C7H5O2Cl (P-1): calculated and measured properties

### Volume
| source | value | notes |
|---|---|---|
| r2SCAN+rVV10 | 10.39 Å³/atom | calculated |
| experiment | 11.03 Å³/atom | 150 K, diffraction |
| experiment | 11.37 Å³/atom | 296 K, diffraction |